Ti2Co2Cu [P4/mbm], (101) surface, 10.5 Å film by r2SCAN+rVV10 -> electron work function 3.82 eV
Ag1 Al2 Mn1 [P4/mmm], neutral missing Mn atom, periodic cell with 32 atoms by PBEsol+DMFT -> largest local d moment surviving at long times in the paramagnet 2.838 μ_B, largest instantaneous d-shell moment m_inst 3.144 μ_B
Nb2Pt3S8Se2 [P-3m1], As substituting for Se, 1 in 6 by r2SCAN+D3(BJ) -> electronic DOS in a window of about ±0.4 eV centered on the Fermi energy 0.338 states/eV per atom
Mo1 Ta4 [I4/mmm] by hybrid DFT (HSE06) -> electronic DOS in a window of about ±0.2 eV centered on the Fermi energy 0.936 states/eV per atom
(10-10) Fe3 Si1 Zr2 surface [P63/mmc], 4.3 Å thick by PBEsol+DMFT -> largest local d moment surviving at long times in the paramagnet 2.155 μ_B, largest instantaneous d-shell moment m_inst 2.467 μ_B
As4 Cd1 Ge2 Zn1 [I-4], Si-for-Ge substitution (site 2 of 2), 1 out of 8 by hybrid DFT (HSE06) -> calculated width of the largest electronic gap close to EF 0.851 eV, calculated E_LUMO − E_HOMO 0.851 eV
ZrPdSi [P-62m], (10-10) surface, 17.1 Å film by r2SCAN+SOC -> electronic DOS in a window of about ±0.2 eV centered on the Fermi energy 0.491 states/eV per atom
Co1 Pd5 [R32], Fe-for-Co substitution, 1 out of 4 by DFT-PBEsol -> electronic DOS in a window of about ±0.4 eV centered on the Fermi energy 1.309 states/eV per atom, spin polarisation in the vicinity of the Fermi level -43.24 %, net spin magnetization integrated over the cell 16.16 μ_B, maximum site-projected spin moment 3.339 μ_B
BaRh2In [R-3m], (10-10) surface, 6.7 Å film by hybrid DFT (HSE06) -> electronic DOS in a window of about ±0.2 eV centered on the Fermi energy 0.396 states/eV per atom
B2 ruthenium monoaluminide [Pm-3m], Bi-for-Ru substitution, 1 out of 16 by PET-OMat-S (machine-learned potential) -> substitutional energy 2.81 eV
ScIn2AlN4 [I-4], (100) surface, 12.0 Å film by r2SCAN+D3(BJ) -> conduction band minimum below the vacuum level 5.03 eV
Al1 Ca1 Pt1 [P4/nmm] by DFT-PBEsol (remark: without LO-TO splitting) -> ω_max(Γ) 321 cm-1
(11-20) Al2 P1 Sb1 surface [R3m], 4.1 Å thick by hybrid DFT (HSE06) -> conduction band minimum below the vacuum level 3.54 eV
WO3 [P-421m], Bi substituting for W, 1 in 8 by hybrid DFT (HSE06) -> calculated width of the largest electronic gap close to EF 2.634 eV, calculated E_LUMO − E_HOMO 0.000 eV [measured: undoped WO3 (phase not stated): band gap = 2.7 eV (indirect, approximate)]
(100) Ag1 Hf1 Ta1 surface [P4/nmm], 13.5 Å thick by DFT-PBEsol -> electronic DOS in a window of about ±0.2 eV centered on the Fermi energy 0.921 states/eV per atom
SrMg3La2 [P4/mmm] by DFT-PBEsol -> wavenumber of the lowest-lying optical phonon at the Brillouin zone centre (negative if imaginary) 71.10 cm-1
Sr2MnGe2O7 melilite, neutral missing O atom (site 1 of 3), periodic cell with 48 atoms by DFT (r2SCAN) -> calculated width of the largest electronic gap close to EF 1.949 eV, calculated E_LUMO − E_HOMO 1.949 eV [measured: undoped Sr2MnGe2O7 (P-421m): band gap = 3.5 eV (powder, diffuse reflectance)]
Cu1 Ni1 [P63/mmc], neutral missing Ni atom, periodic cell with 36 atoms by DFT-PBEsol -> spin polarisation in the vicinity of the Fermi level -20.48 %, maximum site-projected spin moment 0.338 μ_B
orthorhombic cobalt diselenide by DFT (LDA) -> electronic DOS in a window of about ±0.2 eV centered on the Fermi energy 0.810 states/eV per atom
I2 La2 Pb1 [P-3m1], neutral missing I atom, 35-atom simulation cell, with respect to the elemental phases by r2SCAN+D3(BJ) (remark: doubtful) -> defect formation energy 3.73 eV
(010) Mo4 Nb1 Ti1 surface [Cmmm], 14.3 Å thick by hybrid DFT (HSE06) (remark: doubtful: it includes the strain energy of another functional's geometry) -> specific surface energy 4.32 J/m2
Co1 Cr1 Cu2 O4 [C2/m], N-for-O substitution (next to 3 Co and 1 Cu), 1 out of 16 by PBEsol+DMFT -> largest local d moment surviving at long times in the paramagnet 2.870 μ_B, largest instantaneous d-shell moment m_inst 3.027 μ_B
Al2 Au4 Ca1 Sc1 [R-3m], Si-for-Al substitution, 1 out of 8 by DFT-PBEsol -> electronic DOS in a window of about ±0.4 eV centered on the Fermi energy 0.392 states/eV per atom
Ca1 Ir1 Zn2 [Cmcm] by PET-OMat-S (machine-learned potential) -> shear modulus (VRH average) 24.73 GPa, VRH-averaged elastic modulus E 62.39 GPa, ω_max(Γ) of the simulation cell 204.5 cm-1, Hill-averaged Poisson ratio 0.261, aggregate compressional wave velocity VP 3.144 km/s, polycrystalline transverse sound velocity 1.787 km/s
stibnite Sb2S3 [Pnma], W substituting for Sb (5-fold site), 1 in 16 by r2SCAN+rVV10 -> lattice constant a 11.44 Å, b-axis lattice constant 3.818 Å, length of lattice vector c 11.20 Å, ⟨d⟩ from the doped site to its 5 NNs 2.449 Å, relative change in volume per atom -0.862 %
Cu1 O5 Ru1 Sr1 [C2/c], neutral missing Cu atom, 32-atom simulation cell, with respect to the elemental phases by DFT-PBEsol -> defect formation energy 1.94 eV
zirconium trialuminide (ZrAl3) [C2/m] by DFT-PBEsol (remark: doubtful: it relaxed to a cell whose proportions differ from the given one's by over 8%) -> electronic DOS in a window of about ±0.4 eV centered on the Fermi energy 0.264 states/eV per atom
Al6 Co1 Ru5 [P4/mmm], neutral antisite Co on the Ru sublattice (site 2 of 3), 24-atom simulation cell, with respect to the elemental phases by MACE-MPA-0 (machine-learned potential) -> defect formation energy 0.22 eV
Au1 P1 Sr1 [I-4m2] by r2SCAN+SOC (remark: doubtful: it includes the strain energy of another functional's geometry) -> ΔEf -0.97 eV atom⁻¹
(100) Au3 Ba1 Ge1 surface [I4mm], 7.1 Å thick by r2SCAN+SOC -> electron work function 3.54 eV
(100) Au3 Sb1 Sn2 surface [C2/c], 10.2 Å thick by r2SCAN+D3(BJ)-ATM -> calculated Eg 0.00 eV
Al4 Ca2 Ga3 Mg1 [P-4m2], neutral antisite Mg on the Ca sublattice, 30-atom simulation cell, with respect to the elemental phases by DFT (r2SCAN) -> defect formation energy 1.96 eV